Calculated properties

| formula | symmetry | case | theory | result | experiment |
|---|---|---|---|---|---|
| S2Zr | P-3m1, No. 164 | isolated sheet, layer number N = 1 | LDA | ionisation energy 6.50 eV | S2Zr (P-3m1): ionisation energy 6.9 eV (single crystal, (001) face, photoemission threshold) |
| Cl4Ti | P2/c, No. 13 | - | PBE+D3(BJ) | E_form -1.68 eV per atom | - |